Task: estimate the r²SCAN result for the strontium iodide SrI4 (C2/m).
Answer: magnetic moment 0.0 μB per atom

Q: What does r²SCAN+rVV10 give for Ag2CdSSiTe3 (Cm)?
A: The formation energy is -0.3 eV per atom.

Q: What does phonons alone in r²SCAN, at 300 K give for purple plague (Al2Au)?
A: The mean free path of electrons at 300 K in r2SCAN is 18.3 nm.

Q: What does harmonic phonons in HSE06 (as a correction to r²SCAN's) give for Al4SiO8 (C2/m)?
A: The mean phonon frequency by HSE06 is 517 cm⁻¹, the zero-point energy by HSE06 is 96.1 meV per atom, the lowest phonon among the waves that double the cell (negative if imaginary) by HSE06 is 109 cm⁻¹, the top of the phonon spectrum by HSE06 is 1000 cm⁻¹, the root-mean-square displacement of O along one axis at 0 K by HSE06 is 0.0491 Å and the mean force constant of O by HSE06 is 329 N/m.

Q: What does r²SCAN give for the (0 0 1) facet of scandium niobium phosphide ScNbP (Pnma)?
A: The surface energy is 1.9 J/m².

Task: estimate the r²SCAN+U result for CaCrLaO6V (Pc).
Answer: density 5.55 g/cm³ and energy above competing phases 11 meV/atom

Task: estimate the r²SCAN result for orthorhombic O14P5Y.
Answer: free path beyond which half of the heat is carried at 300 K by the Boltzmann equation in r2SCAN 13.3 nm and share of the heat-carrying phonons' scattering that is by four-phonon collisions at 300 K by the Boltzmann equation in r2SCAN 19.0 %

Q: What does r²SCAN+rVV10 give for the Y-Hf-Ni compound YHfNi (Cmcm)?
A: The magnetic moment is 0.0 μB per atom.

Task: estimate the r²SCAN result for the (211) surface of Cu4TiTe4 (P-43m) (remark: may be polar).
Answer: surface energy 0.4 J/m²

Q: What does a learned potential, Reuss's bound at 300 K, on a structure that the potential relaxed and DFT didn't give for the barium magnesium tungsten oxide Ba2MgWO6 (Fm-3m)?
A: The Reuss bulk modulus at 300 K by a learned potential is 134.0 GPa.
In experiments on Ba2MgWO6 (Fm-3m), the bulk modulus is 137 GPa (powder, high-pressure equation of state).

Q: What does AMSET without the carriers' screening of phonons (r²SCAN's bands fitted to HSE06's, with spin-orbit coupling) give for the zinc beryllium telluride ZnBe3Te4 (I-42m) (temperature: 600, bands: hse06, carriers: electrons, doping: 19)?
A: The mobility of electrons at 600 K by AMSET is 58 cm²/(V s), the mobility of electrons at 600 K by AMSET along the second-best axis is 72 cm²/(V s), the share of polar phonons in the pure crystal's scattering of electrons at 600 K is 90 %, the rate at which polar phonons scatter electrons in the pure crystal at 600 K is 60.1 per ps, the mobility with 10¹⁹ electrons per cm³ at 600 K by AMSET is 39 cm²/(V s) and the conductivity with 10¹⁹ electrons per cm³ at 600 K by AMSET is 62 S/cm.

Task: estimate the r²SCAN result for the (0 1 0) facet of scandium niobium germanide Sc2Nb3Ge3 (Amm2).
Answer: surface energy 1.8 J/m²

Task: estimate the r²SCAN result for stannite-type CuInSe4Zn2.
Answer: lattice thermal conductivity along a at 300 K by the Boltzmann equation in r2SCAN 8.23 W/(m K), lattice thermal conductivity along b at 300 K by the Boltzmann equation in r2SCAN 8.23 W/(m K), lattice thermal conductivity along c at 300 K by the Boltzmann equation in r2SCAN 8.27 W/(m K), free path beyond which half of the heat is carried at 300 K by the Boltzmann equation in r2SCAN 120.8 nm, mean lattice thermal conductivity with one isotope of each element at 300 K by the Boltzmann equation in r2SCAN 8.35 W/(m K) and share of the heat-carrying phonons' scattering that is by four-phonon collisions at 300 K by the Boltzmann equation in r2SCAN 15.0 %

Task: estimate the r²SCAN result for stannite CuZn2GaSe4 (I-42m).
Answer: lattice thermal conductivity in its best direction at 300 K by the Boltzmann equation in r2SCAN 9.94 W/(m K), mean lattice thermal conductivity with one isotope of each element at 300 K by the Boltzmann equation in r2SCAN 9.59 W/(m K), share of the heat-carrying phonons' scattering that is by four-phonon collisions at 300 K by the Boltzmann equation in r2SCAN 13.2 %, free path beyond which half of the heat is carried at 300 K by the Boltzmann equation in r2SCAN 149.7 nm, lattice thermal conductivity along a at 300 K by the Boltzmann equation in r2SCAN 9.17 W/(m K) and lattice thermal conductivity along b at 300 K by the Boltzmann equation in r2SCAN 9.17 W/(m K)

Q: What does r²SCAN give for the La-Ag-Ga compound LaAg6Ga2 (P4/mmm)?
A: The volume is 19 Å³ per atom.

Q: What does r²SCAN+rVV10 give for GeLi2Te4Tl2(0 1 0) (Fmm2) (another termination) (remark: may be polar)?
A: The surface energy is 0.5 J/m².

Q: What does PET-MAD, in a cluster expansion on structures that the potential relaxed and DFT didn't give for ordered Sn0.875Ge0.125O2 (Immm) (pair: Ge Sn)?
A: The share of antisites at 1000 K by a learned potential's cluster expansion is 87.5 % and the ordering energy by a learned potential's cluster expansion is -2 meV per atom.

Q: What does r²SCAN give for the (101) surface of Lu2CoGa8 (P4/mmm) (no spin)?
A: The work function is 3.8 eV.

Q: What does r²SCAN's bands fitted to HSE06's (with spin-orbit coupling) give for KPSe5Ti (C2/m)?
A: The band gap of the bands used, in HSE06 with spin-orbit coupling is 1.63 eV.

Q: What does HSE06 give for defect chalcopyrite Ga2MnS4 (temperature: 300)?
A: The share of the heat-carrying phonons' scattering that is by four-phonon collisions at 300 K by the Boltzmann equation in HSE06 is 9.7 % and the free path beyond which half of the heat is carried at 300 K by the Boltzmann equation in HSE06 is 126.8 nm.

Task: estimate the HSE06, on the structure from r²SCAN+U, of the electrons alone, at long wavelengths result for CoO6Si2Zn (C2/c).
Answer: birefringence 0.048 and refractive index 1.736

Task: estimate the Boltzmann equation in r²SCAN+U result for the copper vanadium oxide Cu11V6O26 (P-1) (remark: without scattering by spins).
Answer: ratio of the lattice thermal conductivity in r2SCAN+U at 300 K in the best direction to that in the worst 1.7, lattice thermal conductivity in r2SCAN+U at 300 K in the worst direction 1.45 W/(m K) and mean lattice thermal conductivity at 300 K by the Boltzmann equation in r2SCAN+U 1.97 W/(m K)

Task: estimate the r²SCAN, harmonic result for the lead mercury oxide PbHg2O4 (Pbam).
Answer: lowest optical phonon at Γ (negative if imaginary) by r2SCAN 26 cm⁻¹, highest phonon at Γ without the LO shift by r2SCAN 517 cm⁻¹, lowest phonon among the waves that double the cell (negative if imaginary) by r2SCAN 21 cm⁻¹, most imaginary phonon (negative, or 0 if there is none) by r2SCAN 0 cm⁻¹, top of the phonon spectrum by r2SCAN 518 cm⁻¹ and mean phonon frequency by r2SCAN 237 cm⁻¹

Task: estimate the r²SCAN result for the Fe-Al compound Fe2Al (P-3m1).
Answer: largest atomic moment 2.55 μB, magnetisation 1.51 T, size of the spin polarisation at Fermi level 16 % and lead of parallel spins over the best other order 111 meV per magnetic atom